Compound  Symmetry  experiment  Method  Result
tetragonal MgMnSn  No. 129  -  r2SCAN+rVV10  energy of formation -0.18 eV/atom
orthorhombic TiCoIrPd  No. 47  -  r2SCAN  net moment 0.41 μB/atom
monoclinic Na₂PbCdO₄  No. 12  -  HSE06  calculated band gap 2.03 eV
orthorhombic PbO (lead(II) oxide)  No. 36  PbO (P4/nmm): volume = 19.64 Å³/atom (2 K, diffraction)  HSE06+D3  volume 18.8 Å³/atom